Calculated properties

Fe₃Ni₂ in P4/mmm, (100) plane strained biaxially by +1.5% | DFT (PBE) | electronic density of states near the Fermi level (within about 0.2 eV) 0.705 states/eV per atom | spin polarization ratio near the Fermi energy -44.43 % | maximum atom-resolved spin moment 2.673 μB | mean biaxial stress (tension positive) 5.614 GPa; vs lab value: unstrained Fe0.6Ni0.4 (alloy, Fm-3m): ordered moment 2.44 μB (polycrystal, for Fe, 298 K, disordered, neutron scattering)
MoSe₂, two-dimensional (2D) nanosheet, strained -3% along both in-plane axes | PET-OMAD-S (machine-learned potential) | elastic strain energy 26.59 meV/atom | mean in-plane 2D stress (positive = tensile) -4.850 N/m
SnS₂, two-dimensional (2D) nanosheet, uniaxial strain εxx = +2%, x ∥ shortest lattice vector | PBEsol0 | IP 7.77 eV
TaTiRu₂ in P4/mmm, (100) biaxial strain, ε∥ = +3%, ε⊥ = 0 | MACE-MPA-0 (machine-learned potential) | elastic strain energy 37.45 meV/atom | mean biaxial stress (tension positive) 12.33 GPa
Hf₂MoCN₂ in P3m1, (0001) plane strained biaxially by -1% | DFT (PBEsol) | lattice constant a 3.140 Å | c lattice constant 7.728 Å | crystal density 12.40 g cm⁻³ | mean distance to the closest neighbouring atom 2.176 Å | distance from nitrogen to the closest atom in its first coordination shell 2.149 Å | distance from N to its farthest first-shell neighbor 2.302 Å
Hg₂FI in I4mm | SevenNet-0 (machine-learned potential) | volume per atom 31.5 A^3/atom
HfO₂ in P3₁21 | DFT (PBEsol) (remark: doubtful: it includes the strain energy of another functional's geometry) | formation energy -3.31 eV per atom; vs lab value: HfO2 (monoclinic, P21/c): formation enthalpy -1144.7 kJ/mol, or -3.9547 eV/atom (298 K)
Cr₃P in I4̄, (001) plane strained biaxially by +1.5% | DFT (PBE) (remark: doubtful) | relative change in the (001) interplanar spacing -1.222 %
tetragonal PbTiO₃ in P4mm | r2SCAN meta-GGA | calculated lowest direct bandgap 3.179 eV
Ag₁₄Co₂O₉ in P3̄ | PBE+U | maximum atom-resolved spin moment 2.630 μB
LiNbO3 in Amm2 | WC | calculated lowest direct bandgap 3.293 eV; vs lab value: LiNbO3 (R3c): smallest direct gap 3.9 eV (single crystal, 298 K, direct transition)
Cu3Au-type Pt₃Sn, at 2 gigapascals | DFT (PBE) | volume per atom 16.5 A^3/atom; vs lab value: Pt3Sn (Pm-3m) at ambient pressure: volume 16.00 Å³/atom (diffraction)
MoTaS₃Se in P3m1, in the unit cell of MoReS₃Se | PBE+D3(BJ) | calculated electronic band gap 0.00 eV
WReSSe₃, two-dimensional (2D) nanosheet, strained +3% along both in-plane axes | WC (remark: doubtful) | workfunction 4.36 eV
NbWCr₂N₂ in P4/nmm, 0% unlike-species pairs, P4/nmm ordering | r2SCAN meta-GGA (remark: doubtful: it includes the strain energy of another functional's geometry) | total energy with respect to the P4/nmm configuration with 50% unlike-atom pairs 0.590 meV/atom
InTe in P-6m2, +0.75% biaxial strain in the (0001) plane | PBE+D3(BJ) (remark: without LO-TO splitting) | highest optical phonon frequency at Γ 201 cm⁻¹